Simulation summary

* Hf3PtSe8 (space group P1), -3% isotropic strain within the (001) plane: HSE06+D3 calculated minimum direct band gap 0.996 eV, strain-induced change in total energy 10.64 meV atom⁻¹, mean biaxial stress (tension positive) -2.353 GPa
* FeCoSi (space group Pnma), +2.4% biaxial strain in the (010) plane, other dimensions held: DFT (PBEsol) average distance from each atom to its closest neighbor 2.334 Å, shortest bond length from Co to its first coordination sphere 2.300 Å, longest Co–X distance (X = first-shell neighbor) 2.781 Å
* Cd6S2Se3Te (space group Pm), -1.6% uniaxial strain along [001]: PBEsol+D3 direction-averaged hole mass mh (harmonic mean) 0.205 m_0
* La4Pb2O (space group I4/mmm): hybrid DFT (HSE06) (remark: doubtful: it includes the strain energy of another functional's geometry) formation energy -1.38 eV per atom
* C6H5FN2 (space group P-1), at a pressure of 4 GPa: HSE06+D3 volume 8.5 Å3/atom
* Hf3Ir4Si4 (space group Immm): SevenNet-l3i5 (machine-learned potential) volume 15.8 Å3/atom
* C10H5FN2 (space group P-1), at a pressure of 1.5 GPa: HSE06+D3(BJ) (remark: doubtful: the cell isn't fully relaxed) calculated minimum direct band gap 3.095 eV
* AuCl3 (space group P21/c), [100] axis strained uniaxially by -0.5%: HSE06+D3 longest Cl–X distance (X = first-shell neighbor) 2.346 Å, mean lateral strain ε_lat 0.091 %
* Ag3CrF7 (space group Cm): hybrid DFT (HSE06) (remark: doubtful: it includes the strain energy of another functional's geometry) formation energy -1.77 eV per atom
* ZrSc5Ru8In2 (space group P2/m): N12 formation energy -0.43 eV per atom
* ordered CuGa2S3I0.5Br0.5 (space group P1): TASK calculated minimum direct band gap 1.764 eV
* Cu7Ag (space group P-6m2): MACE-MPA-0 (machine-learned potential) volume 12.9 Å3/atom
* C16H10ZnN4O2 (space group P-1), at a pressure of 1 GPa: rVV10 (remark: doubtful) electron band mass 4.98 m_0
* chalcopyrite AgAlSe2, biaxially strained by +1% in the (001) plane, cell otherwise fixed: hybrid DFT (HSE06) calculated energy band gap 2.27 eV [experiment: unstrained AgAlSe2 (I-42d): band gap 2.55 eV]
* Fe2As2O7 (space group P21/c), on the lattice of Fe2P2O7: DFT (PBEsol) DOS near EF (about ±0.4 eV) 0.566 states/eV per atom, electron spin polarization in an energy window around EF -97.71 %, maximum spin magnetic moment on a single atom 3.410 μB
* Bi2Te3-type In2Te3: r²SCAN+D3(BJ) volume 30.8 Å3/atom [experiment: In2Te3 (F-43m): volume 35.18 Å³/atom (diffraction)]